DFT results

PtS2Cl2 (space group C2/m, monoclinic) | r²SCAN+D3(BJ) | lowest zone-center optical phonon frequency (negative if imaginary) 102.0 cm⁻¹
ZnAl4Sb4S (space group R3m), +3.38% shear strain between [0001] and [1-100] | DFT-HSE06 | theoretical bandgap energy 1.08 eV
CsKLi2Te2 (space group P-3m1, trigonal) | PET-OMAD-S (machine-learned potential) (remark: without LO-TO splitting) | highest phonon wavenumber at q = 0 (without LO–TO splitting) 267 cm⁻¹
Ti4InGeC2 (space group P-6m2) | PET-MAD-S 1.6 (machine-learned potential) | elastic stiffness coefficient c44 109.9 GPa | polycrystalline Poisson's ratio ν (Hill average) 0.207 | speed of sound (longitudinal, polycrystalline) 6.566 km/s | speed of sound (shear waves, polycrystal) 3.992 km/s | θD from the mean sound velocity 542.7 K
ZnPd5Al4 (space group P4/mmm) | DFT-HSE06 | density of states within about 0.2 eV of the Fermi energy 0.267 states/eV per atom
BaMgAl3 (space group F222) | DFT-HSE06 | density of states within about 0.4 eV of the Fermi energy 0.291 states/eV per atom
BaSrBeAs2 (space group Cm, monoclinic) | vdW-DF3-opt1 | density of states within about 0.4 eV of the Fermi energy 0.130 states/eV per atom | E_mix (ref. Sr2BeAs2 and Ba2BeAs2, both Cmc21) 10.23 meV/atom
Ba2TiPtO6 (space group Fm-3m, cubic) | r²SCAN-L (remark: doubtful) | CBM effective mass 0.40 m_0
ScTlS2 (space group R-3m, rhombohedral) | DFT-PBEsol | hole conductivity effective mass (directional harmonic mean) 0.290 m_0 | modulus of rigidity (Hill average) 33.30 GPa | E_Hill 83.79 GPa | elastic stiffness coefficient c11 102.4 GPa | elastic stiffness coefficient c12 29.57 GPa
Hg4CdS5 (space group I-4m2) | DFT-HSE06 (remark: doubtful: it includes the strain energy of another functional's geometry) | formation energy from the elements -0.36 eV atom⁻¹
α-elemental tin (space group Fd-3m, cubic), (110) plane strained biaxially by -1% | LAK | theoretical bandgap energy 0.00 eV [lab value: unstrained Sn (Fd-3m): band gap 0 eV (at an unstated temperature)]
zinc-blende ZnS (space group F-43m, cubic), (110) plane strained biaxially by -0.8% | QSGW | theoretical bandgap energy 4.16 eV [lab value: unstrained ZnS (sphalerite, F-43m): band gap 3.7 eV (0 K)]